{"formula": "Sr7LaFe8O24", "sg": "Pm-3m", "xc": "DFT-HSE06", "calculated band gap [eV]": 0.0}
{"formula": "TlMnZrF7", "sg": "Cmcm", "xc": "r2SCAN+U", "K_0 [GPa]": 70}
{"formula": "Ca3Mg4Au4", "sg": "Immm", "xc": "DFT-r2SCAN", "enthalpy of formation [eV per atom]": -0.7}
{"formula": "(NH4)2Mn(H2P2O7)2·2H2O", "sg": "P-1", "xc": "r2SCAN+U+rVV10", "avg. Bader charge (N) [e]": -1.18, "avg. Bader charge (H) [e]": 0.58, "avg. Bader charge (Mn) [e]": 1.62, "avg. Bader charge (P) [e]": 3.87, "avg. Bader charge (O) [e]": -1.51}
{"formula": "Rb3K2ReO6", "sg": "C2/m", "xc": "DFT-r2SCAN", "DOS effective mass m_d* of the conduction band [m₀]": 2.2, "effective density of states in the conduction band at room temperature [cm^-3]": 8e+19, "splitting between the lowest and second-lowest conduction bands [eV]": 0.19, "hole eff. mass [m₀]": 9.5, "m_dh* [m₀]": 22, "valence band effective density of states N_v at room temperature [cm^-3]": 2.6e+21}
{"formula": "LaTiNbO6", "sg": "Pna21", "xc": "DFT-r2SCAN", "mean La Bader volume [Å3]": 17.8, "mean Ti Bader volume [Å3]": 7.0, "mean Nb Bader volume [Å3]": 9.1, "mean O Bader volume [Å3]": 13.2}
{"formula": "Ba2CrO3Cl", "sg": "P4/nmm", "xc": "r2SCAN+U", "V/N [Å^3/atom]": 18}
{"formula": "ordered Ta0.5Nb0.5As", "sg": "Imm2", "xc": "DFT-r2SCAN", "single-crystal elastic constant C44 [GPa]": 95.3, "single-crystal elastic constant C55 [GPa]": 97.2, "single-crystal elastic constant C66 [GPa]": 178}
{"formula": "Sr2MgMoO6", "sg": "C2/m", "xc": "DFT-r2SCAN", "avg. Bader charge (Sr) [e]": 1.64, "avg. Bader charge (Mg) [e]": 1.76, "avg. Bader charge (Mo) [e]": 2.87, "avg. Bader charge (O) [e]": -1.32}
{"formula": "LuPt2Cu3", "sg": "R3m", "xc": "DFT-r2SCAN", "enthalpy of formation [eV per atom]": -0.6}
{"formula": "Na3AgH4", "sg": "Pmn21", "xc": "DFT-r2SCAN", "mean Na Bader volume [Å3]": 10.7, "mean Ag Bader volume [Å3]": 29.8, "mean H Bader volume [Å3]": 14.4}
{"formula": "La2InN", "sg": "Cmcm", "xc": "DFT-r2SCAN", "magnitude of the N quadrupole coupling constant [MHz]": 0.601, "highest pure quadrupole resonance frequency of nitrogen [MHz]": 0.498}
{"formula": "La3Cu3As4", "sg": "I-43d", "xc": "DFT-r2SCAN", "B/G": 1.78, "longitudinal wave velocity [km/s]": 4.51, "shear sound velocity [km/s]": 2.56, "Debye sound velocity v_D [km/s]": 2.84, "Debye temperature [K]": 307, "minimum lattice thermal conductivity κ_min [W/m-K]": 0.70}
{"formula": "Zr3NiAu2Al3", "sg": "P-62m", "xc": "DFT-r2SCAN", "PDOS(E_F) of zirconium 4d orbitals per eV per atom of Zr": 0.62, "PDOS(E_F) of nickel 3d orbitals per eV per atom of Ni": 0.16, "PDOS(E_F) of gold 5d orbitals per eV per atom of Au": 0.087, "PDOS(E_F) of aluminum 3p orbitals per eV per atom of Al": 0.21}
{"formula": "D88 Zr5Si3", "xc": "DFT-r2SCAN", "mean Zr Bader volume [Å3]": 16.4, "mean Si Bader volume [Å3]": 24.1}
{"formula": "Rb2InNpBr6", "sg": "P21/c", "xc": "r2SCAN+U", "enthalpy of formation [eV per atom]": -1.8}
{"formula": "In2Sn2Bi", "sg": "P-3m1", "xc": "r2SCAN+rVV10", "d_NN(In–Sn) [Å]": 3.32, "d_NN(Bi–Bi) [Å]": 3.40}
{"formula": "Y2Cu3Si", "sg": "Fmmm", "xc": "DFT-r2SCAN", "width of the energy range where the principal components of Re ε differ in sign [eV]": 0.00, "⟨ε_2^inter⟩ (800–2500 nm)": 42}
{"formula": "Pb4Sn2Ta2O13", "sg": "Imm2", "xc": "DFT-r2SCAN", "avg. Bader charge (Pb) [e]": 1.40, "avg. Bader charge (Sn) [e]": 2.61, "avg. Bader charge (Ta) [e]": 3.05, "avg. Bader charge (O) [e]": -1.30}
{"formula": "Tm2Ru3Ge5", "sg": "Ibam", "xc": "DFT-r2SCAN", "Drude plasma energy ħΩ_p [eV]": 1.50, "Fermi velocity v_F (rms) [×10⁵ m/s]": 3.43, "ρ_0 × λ [×10⁻¹⁶ Ω m²]": 81.0, "lowest free-carrier plasma energy [eV]": 0.78, "ω_p,max [eV]": 1.99, "ρ_0λ along the best axis [×10⁻¹⁶ Ω m²]": 49.4}
{"formula": "CsRb2AsCl6", "sg": "P21/c", "xc": "r2SCAN+rVV10", "calculated band gap [eV]": 3.8}
{"formula": "Mg2Ir5CuB2", "sg": "P4/mbm", "xc": "DFT-r2SCAN", "reflectivity at 450 nm [%]": 46, "reflectivity at 550 nm [%]": 45, "reflectivity at 633 nm [%]": 52, "reflectivity at 650 nm [%]": 54}
{"formula": "Sr12MgAg6", "sg": "Im-3", "xc": "DFT-r2SCAN", "enthalpy of formation [eV per atom]": -0.2}
{"formula": "ZnGa2Te2Se2", "sg": "C2", "xc": "r2SCAN+rVV10", "electron effective mass [m₀]": 0.23}
{"formula": "Hf2Cu4ZnAl", "sg": "P-3m1", "xc": "DFT-r2SCAN", "small-sphere absorption in water over the 400–700 nm range [μm²/μm³]": 14, "small-sphere absorption in water over the 700–1350 nm range [μm²/μm³]": 6.5}
{"formula": "CaRu3B2", "sg": "P6/mmm", "xc": "DFT-r2SCAN", "Θ_CW [K]": 216}
{"formula": "CrSi2", "sg": "Fddd", "xc": "r2SCAN shifted to the HSE06 gap", "static index of refraction (electronic only)": 4.91, "high-frequency dielectric constant": 24.1, "refractive index at 589 nm": 5.12, "optical birefringence (λ → ∞)": 0.817, "birefringence Δn at 589 nm": 1.139, "lowest photon energy with direct absorption coefficient α_dir ≥ 1 μm⁻¹ [eV]": 1.10, "expt.": "CrSi2 (P6222): refractive index 0.314 (at 112.7 nm, polycrystalline film, synchrotron ellipsometry); CrSi2 (P6422): electronic permittivity 30 (optical reflectivity)"}
{"formula": "Cu8In3Sn", "sg": "P3m1", "xc": "DFT-r2SCAN", "L* (CIELAB colour)": 88, "colour parameter a*": 1, "b*": 2, "C* (CIELAB color)": 3}
{"formula": "Ti2Ni2Cu2GaAl", "sg": "P-4m2", "xc": "DFT-r2SCAN", "PDOS(E_F) of titanium 3d orbitals per eV per atom of Ti": 0.84, "PDOS(E_F) of nickel 3d orbitals per eV per atom of Ni": 0.38, "PDOS(E_F) of copper 3d orbitals per eV per atom of Cu": 0.15, "PDOS(E_F) of gallium 4s orbitals per eV per atom of Ga": 0.011, "PDOS(E_F) of gallium 4p orbitals per eV per atom of Ga": 0.19, "PDOS(E_F) of aluminum 3p orbitals per eV per atom of Al": 0.23}
{"formula": "Ca3Ce2TiAs6", "sg": "C2/m", "xc": "DFT-r2SCAN", "V/N [Å^3/atom]": 25}
{"formula": "C15H13Cl4N3Zn", "sg": "Imm2", "xc": "r2SCAN+rVV10", "hole effective mass along the a axis [m₀]": 0.50}
{"formula": "LiCrV(P2O7)2", "sg": "P1", "xc": "r2SCAN+U shifted to the HSE06 gap", "static index of refraction (electronic only)": 1.77, "high-frequency dielectric constant": 3.13, "refractive index at 589 nm": 1.83, "optical birefringence (λ → ∞)": 0.101, "birefringence Δn at 589 nm": 0.123, "lowest photon energy with direct absorption coefficient α_dir ≥ 1 μm⁻¹ [eV]": 2.66}